DFT results

monoclinic ordered CdS0.625Se0.375 in No. 6, under uniaxial strain of +0.5% in the [001] direction
functional: DFT (LDA)
lattice constant a: 6.757 Å
lattice constant b: 4.138 Å
lattice constant c: 14.46 Å
density: 5.326 g/cm³
mean distance to the nearest neighbour: 2.520 Å
shortest distance from Se to its first shell of neighbours: 2.588 Å

ZrO2 in P42/nmc, -1% uniaxial strain along [001]
functional: DFT-PBEsol
remark: without LO-TO splitting
highest zone-center phonon: 652 cm-1
measured: unstrained ZrO2 (tetragonal, P42/nmc): highest zone-centre phonon 648 cm⁻¹ (powder, Raman spectroscopy)